{"formula": "Fr3FeF6", "sg": "Fm-3m", "xc": "r²SCAN", "mh* (harmonic average over directions) [m_e]": 1.649, "largest local spin magnetic moment μ_spin [μ_B]": 4.174}
{"formula": "BiCuSrS3", "sg": "P21/m", "case": "(010)-oriented surface, 3.9 Å film", "xc": "vdW-DF2", "remark": "doubtful: it includes the strain energy of another functional's geometry", "surface energy γ [J m⁻²]": 0.48}
{"formula": "InPO4", "sg": "I41/amd", "case": "Ti_In, 1 in 8", "xc": "r2SCAN+rVV10", "total spin moment ms of the cell [μ_B]": 1, "largest local spin magnetic moment μ_spin [μ_B]": 0.844}
{"formula": "Ir3Co4Pt", "sg": "P4mm", "case": "Zn substituting for Ir (site 2 of 3), 16.7% Zn", "xc": "vdW-DF-cx", "density of states N(E) averaged over approximately EF ± 0.4 eV [states/eV per atom]": 1.274, "spin polarization around the Fermi energy [%]": -23.42, "total spin moment ms of the cell [μ_B]": 11.04, "largest local spin magnetic moment μ_spin [μ_B]": 1.638}
{"formula": "CdSr2Sb2", "sg": "Cmc21", "case": "(100)-oriented surface, 9.5 Å film", "xc": "HSE06", "surface energy γ [J m⁻²]": 0.72}
{"formula": "V2Nb2S5Te3", "sg": "Pm", "xc": "r2SCAN+D3(BJ)", "density of states N(E) averaged over approximately EF ± 0.4 eV [states/eV per atom]": 0.330, "spin polarization around the Fermi energy [%]": -36.06, "largest local spin magnetic moment μ_spin [μ_B]": 1.439}
{"formula": "CdV2Br6", "sg": "C2/m", "xc": "r2SCAN+D3(BJ)", "remark": "not the ground state", "largest local spin magnetic moment μ_spin [μ_B]": 2.707}
{"formula": "CrB-type MnB", "xc": "HSE06", "magnetization M [μB/atom]": 1.32, "measured": "saturation moment per atom 0.77 μB (10 K, vibrating-sample magnetometry)"}
{"formula": "Ta2WMo", "sg": "P4/mmm", "xc": "PBEsol", "density of states N(E) averaged over approximately EF ± 0.2 eV [states/eV per atom]": 0.674, "Fermi-surface average of vF [10⁵ m/s]": 6.701}
{"formula": "SrYAgSTe2", "sg": "Cmcm", "case": "(010) surface, 14.3 Å film", "xc": "HSE06", "mean NN distance [Å]": 2.747, "film thickness t from the outermost nuclear positions [Å]": 12.59, "shortest interatomic distance [Å]": 2.608}
{"formula": "Mg2ZrRh", "sg": "F-43m", "case": "neutral Mg vacancy (next to 4 Mg and 4 Zr), 32-atom cell", "xc": "r²SCAN", "average outward breathing displacement of the defect's nearest neighbours [Å]": -0.279, "maximum displacement of a host atom from its unrelaxed position [Å]": 0.745}
{"formula": "PdRh5", "sg": "P4/mmm", "case": "(110)-oriented surface, 5.7 Å film", "xc": "optPBE-vdW", "electron work function [eV]": 5.18}